{"compound": "MnFe2Co", "space_group": "P-6m2, No. 187", "method": "revPBE", "remark": "doubtful", "magnetic moment [μB/atom]": 0.69}
{"compound": "cubic perovskite AlLaO3", "lab value": "volume = 11.08 Å³/atom (diffraction)", "method": "PBEsol+D3(BJ)", "cell volume per atom [A^3/atom]": 10.5}